DFT results

dhcp Pd (P63/mmc, No. 194) / PET-MAD-S 1.6 (machine-learned potential) / volume 15 Å³/atom; vs observed: Pd (Fm-3m): volume 14.71 Å³/atom (diffraction)
CSi4 (Imm2, No. 44) / r2SCAN / volume 16 Å³/atom
CuYSn (P63mc, No. 186) / r2SCAN / volume 22 Å³/atom
ordered In0.5Al0.5Sb (P-4m2, No. 115) / r2SCAN / volume 32 Å³/atom
NaAlTe2 (P-4m2) / HSE06 / volume 34 Å³/atom
MgCd2HgS4 (Pm, No. 6) / PBEsol / volume 24 Å³/atom
Rb2H4SeSI2 (Pmm2) / PBEsol / volume 31 Å³/atom
Ba2TlNbO6 (I4/m, No. 87) / HSE06 / volume 15 Å³/atom
ordered In1.5Ga0.5S3 (R3, No. 146) / r2SCAN / volume 21 Å³/atom
AlBN2 (P3m1, No. 156), at 2 GPa / AM05 / volume 8 Å³/atom
SrGaSi (Pmmm, No. 47) / optB88-vdW / volume 24 Å³/atom
HfZrTiS6 (Cm, No. 8) / HSE06+D3(BJ) / volume 20 Å³/atom
BaSe3 (P-421m) / PET-OMat-S+D3(BJ) (machine-learned potential) / volume 28 Å³/atom; vs observed: volume 28.15 Å³/atom (diffraction)
CuAu7Ag2 (C2, No. 5) / PET-OMat-S (machine-learned potential) / volume 17 Å³/atom
Zr3Ti3Ge2P (P-62m) / HSE06 / volume 17 Å³/atom
LaAgPb (P63mc, No. 186) / rev-vdW-DF2 / volume 28 Å³/atom